HSE06 gives CaBi2TiO6 [R3] (at 16 GPa) a conduction-band effective mass of 0.94 m0.
r2SCAN+rVV10 predicts that Pt₄NbSSe₉ [P3m1] has an atomic volume of 21.7 Å^3/atom.
GFN1-xTB (tight binding) gives Ge₃SiC₆ [R3m] a computed band-gap energy of 0.00 eV.
vdW-DF2 predicts that CdCu₂GeS₂Te₂ [Ama2] ((100) biaxial strain, ε = +1.6%) has an average DOS within approximately ±0.4 eV of the Fermi level of 0.186 states/eV per atom.
r2SCANh gives HgAu₂SiS₃Se [Cm] a computed band-gap energy of 1.27 eV.
GGA-PBEsol predicts that YGeTaO6 [P312] (-2% biaxial strain in the (0001) plane) has a conduction-band effective mass of 0.67 m0.
HSE06 predicts that CsYCdCl6 [P312] has an atomic volume of 35.8 Å^3/atom.
LDA gives AlAu₆La₂ [P3̄m1] ([0001] axis strained by +1.6%, remaining dimensions unchanged) an average DOS within approximately ±0.2 eV of the Fermi level of 0.448 states/eV per atom.
r²SCAN predicts that Cu₂NiTaTi [P4/nmm] (-3.6% biaxial (110) strain at constant perpendicular cell length) has an average nearest-neighbour interatomic distance of 2.452 Å, a minimum first-shell coordination distance d_min of Ni of 2.409 Å and a longest center-to-vertex distance in the Ni coordination polyhedron of 2.569 Å.
DD-r2SCANH predicts that Xe [P6₃/mmc] has a computed band-gap energy of 10.06 eV. As measured, Xe (Fm-3m) has a band gap of 9.3 eV (6 K, Wannier fit to the exciton series in reflectivity).
MVS predicts that CaRu₂BPb₂ [P4/mmm] has an average DOS within approximately ±0.2 eV of the Fermi level of 0.305 states/eV per atom.
RPA@PBEsol gives Al₅CuCo [R3m] (remark: doubtful: it includes the strain energy of another functional's geometry) a formation energy from the elements of -0.11 eV/atom.
DD-r2SCANH predicts that SiBr₃ [R3̄] (using the SiI₃ cell parameters) has a computed band-gap energy of 7.48 eV.
r2SCAN+D4 gives CH₆N₄O₄ [P2₁/c] (pressure: 4 GPa) an atomic volume of 7.6 Å^3/atom. In the lab, CH6N4O4 (P21/c) at ambient pressure shows a volume of 9.09 Å³/atom (296 K, diffraction).
r²SCAN predicts that Ni₂Co₃Fe [Cmmm] has an atomic volume of 10.9 Å^3/atom.
MACE-MPA-0 (machine-learned potential) predicts that Y2NiGa [P4/mmm] has a bulk modulus K of 69 GPa.
SCAN gives Ir₃AgNiRh [Amm2] a computed band-gap energy of 0.00 eV.
HSE06 gives AuIn₃O₆ [P1̄] (pressure: 2 GPa) a computed lowest direct bandgap of 3.000 eV and a median photon energy of the optical transitions of 7.972 eV.
WC gives HfGe2 [Cmcm] (+2% uniaxial strain along [001]) a computed band-gap energy of 0.00 eV. As measured, unstrained HfGe2 (Cmcm) has a band gap of 0 eV (a metal, no gap).
r2SCAN+rVV10 gives Mo₂Co₂Si₃Ge [P4mm] a formation energy from the elements of -0.07 eV/atom.
HSE06 gives In2CN2O2 [P-3m1] a computed lowest direct bandgap of 3.523 eV.
WC gives bcc Fe (two-up, one-down spin sequence) a magnetic moment per atom of 0.70 μB per atom. Measurements on Fe (Im-3m) find a saturation moment per atom of 2.22 μB (magnetization).
PET-OMAD-S (machine-learned potential) gives TiSSe [Pc] an energy per atom referenced to the I212121 atomic arrangement of 1.055 meV per atom.
PBEsol+D3(BJ) gives BiCu₂LaO₂Te₂ [Cmm2] a median photon energy of the optical transitions of 3.019 eV.
GGA-PBEsol gives TlY₂CsSe₄ [P6̄m2] a formation energy from the elements of -1.56 eV/atom.
PET-OMAD-S (machine-learned potential) predicts that W₅As₄ [I4/m] has a bulk modulus K of 176 GPa.
optB88-vdW predicts that PbFe₃Te₂ [P6₃/mmc] (remark: doubtful: it includes the strain energy of another functional's geometry) has a formation energy from the elements of 0.20 eV/atom.
EAM (force field) predicts that AlCuNi [Imma] (remark: without LO-TO splitting) has a highest phonon wavenumber at q = 0 (without LO–TO splitting) of 362 1/cm.
GAM gives Al₃MnNi₂Y₃ [P6̄2m] (two-up, one-down spin sequence) (remark: doubtful) an energy relative to the ferromagnetically initialized state of -28.11 meV per Mn atom.
GGA-PBEsol predicts that MoCo2Pt [I4/mmm] has an atomic volume of 12.6 Å^3/atom.
HSEsol predicts that Sn₂CdMg₃S₆ [P4mm] has a computed band-gap energy of 0.32 eV.
SevenNet-0 (machine-learned potential) gives Sn₅STe₄ [R3̄m] (+2% biaxial (101̄0) strain at constant perpendicular cell length) a strain energy per atom of 6.598 meV per atom and an average in-plane stress (tensile positive) of 1.663 GPa.